Simulation summary

Q: What does PBE give for a trigonal YScInN₃(11-20) slab (P3m1, #156) (8.4 Å slab)?
A: The ionization energy is 3.6 eV.

Q: What does HSEsol give for a nanosheet of As₂Se₃ (arsenic triselenide)?
A: The ionization energy is 5.6 eV.

Task: estimate the PBE result for a tetragonal Ca₃CdO₄(110) slab (P4/mmm, #123) (7.1 Å slab).
Answer: ionization energy 3.8 eV

Q: What does LAK give for a nanosheet of rhombohedral BaSnPCl (R3m, #160) (number of layers: 2) (remark: doubtful)?
A: The ionization energy is 3.6 eV.

Task: estimate the r2SCAN+rVV10 result for the (10-11) surface of GeSb2Se2Te2 (R-3m) (10.6 Å film).
Answer: ionization energy 4.6 eV

Q: What does PBE give for a ferroelectric lithium tantalate(11-20) slab (R3c, #161) (10.4 Å slab)?
A: The ionization energy is 6.6 eV.

Task: estimate the HSEsol result for a nanosheet of CrOCl (chromium(III) oxychloride).
Answer: ionization energy 7.5 eV

Experimentally, the (001) surface of TiO2 (P42/mnm) has an ionisation energy of 7.36 eV (single crystal, (001) face, photoelectron spectroscopy).
Q: What does HSE06 give for the (001) facet of rutile (titanium dioxide) (7.3 Å slab)?
A: The ionization energy is 6.6 eV.

Task: estimate the HSE06@PBE result for a nanosheet of monoclinic AsPS₃ (P2₁/c, #14) (layer number N = 1).
Answer: ionization energy 6.4 eV

Q: What does PBE+D3 give for a nanosheet of AlBP₂?
A: The ionization energy is 5.2 eV.

Q: What does PBE give for a half-Heusler ZrCoSb(110) slab (10.8 Å slab)?
A: The ionization energy is 4.0 eV.

Task: estimate the HSE06 result for a rock-salt lead selenide(001) slab (Fm-3m, #225) (12.5 Å slab).
Answer: ionization energy 4.8 eV

Q: What does PBE0@PBE give for a sheet of WMoSe4 (Pmma) (2 layers)?
A: The ionization energy is 5.6 eV.

Q: What does HSE06@PBE give for a tetragonal Sr₂HfZrO₆(100) slab (I4/m, #87) (5.7 Å slab)?
A: The ionization energy is 6.5 eV.

Task: estimate the PBE result for a nanosheet of Sb₄SeS₅.
Answer: ionization energy 5.8 eV

Task: estimate the PBE result for the (110) surface of Zn2SO (P4/mmm) (9.5 Å film).
Answer: ionization energy 5.4 eV

Q: What does PBE0@PBE give for a sheet of BN (Fmm2) (1 layer)?
A: The ionization energy is 7.0 eV.

Task: estimate the PBE+D3 result for an orthorhombic In₄AlP₅(100) slab (Imm2, #44) (6.2 Å slab).
Answer: ionization energy 5.3 eV

Task: estimate the PBE+D3(BJ) result for a rhombohedral MgZnO₂(10-10) slab (R-3m, #166) (3.5 Å slab).
Answer: ionization energy 5.4 eV

Task: estimate the PBEsol result for a sheet of BP.
Answer: ionization energy 5.2 eV

Q: What does HSE06@PBE give for the (11-20) facet of rhombohedral Ca₂NF (calcium nitride fluoride) (R-3m, #166) (7.1 Å slab)?
A: The ionization energy is 3.6 eV.

Q: What does r2SCAN give for an orthorhombic Ge₅Si(100) slab (Imm2, #44) (8.1-Å-thick slab passivated with hydrogen)?
A: The ionization energy is 4.7 eV.

Experimentally, CuSbSe2 (Pnma) has an ionisation energy of 4.88 eV (hydrazine solution-processed film).
Q: What does PBE give for the (010) surface of příbramite (CuSbSe2) (Pnma) (8.1 Å film)?
A: The ionization energy is 4.9 eV.

Q: What does WC give for a cubic CaMgGe(110) slab (F-43m, #216) (4.8 Å slab)?
A: The ionization energy is 2.8 eV.

Task: estimate the PBE result for a neutral Sb-on-Bi antisite (next to 4 Se and 2 Te) in a sheet of Bi2InSbTe3Se3 (20-atom cell).
Answer: ionization energy 5.4 eV

In experiments on SnSe (orthorhombic (GeS-type, Pnma)), the ionisation energy is 4.92 eV ((100) face, XPS secondary cut-off).
Task: estimate the LDA result for a nanosheet of orthorhombic tin selenide (Pnma, #62) (number of layers: 2).
Answer: ionization energy 4.6 eV

Q: What does revPBE+D3(BJ) give for a tetragonal Mg₃H₂Cl₄(100) slab (I4/mmm, #139) (10.9 Å slab)?
A: The ionization energy is 7.6 eV.

Task: estimate the PBE result for an orthorhombic SnGeO₄(010) slab (Cmmm, #65) (9.8 Å slab).
Answer: ionization energy 7.1 eV

Q: What does LDA give for Si_{Sn}[0] (site 1 of 2) in a sheet of Sn₃SiS₈ (24 atoms per supercell)?
A: The ionization energy is 6.8 eV.

Q: What does rev-vdW-DF2 give for a nanosheet of 2H-WSSe (layer number N = 1) (remark: doubtful)?
A: The ionization energy is 5.2 eV.

Task: estimate the BLYP result for the (100) facet of orthorhombic TiSiO₄ (titanium orthosilicate) (Cmmm, #65) (9.4 Å slab).
Answer: ionization energy 7.2 eV

Task: estimate the PBE result for a rhombohedral SnSi₃(11-20) slab (R3m, #160) (6.1-Å-thick slab passivated with hydrogen).
Answer: ionization energy 4.9 eV